| formula | symmetry | system | method | calculated direct band gap [eV] | experimental value |
|---|---|---|---|---|---|
| C10H10AuN2S8 | P-1 | - | HSE06+D3(BJ) | 0.418 | - |
| tetragonal Zn<sub>5</sub>In<sub>2</sub>S<sub>8</sub> | #119 | - | PBEsol0 | 3.177 | Zn5In2S8 (P3m1): band gap = 2.88 eV (powder, diffuse reflectance) |
| hexagonal ZnTe | #181 | P = 2 GPa | DFT (r2SCAN) | 1.181 | ZnTe (sphalerite, F-43m) at ambient pressure: band gap = 2.25 eV (at Γ) |
| tetragonal MgGeAs<sub>2</sub> | #122 | P = 0.5 GPa | hybrid DFT (HSE06) | 1.593 | - |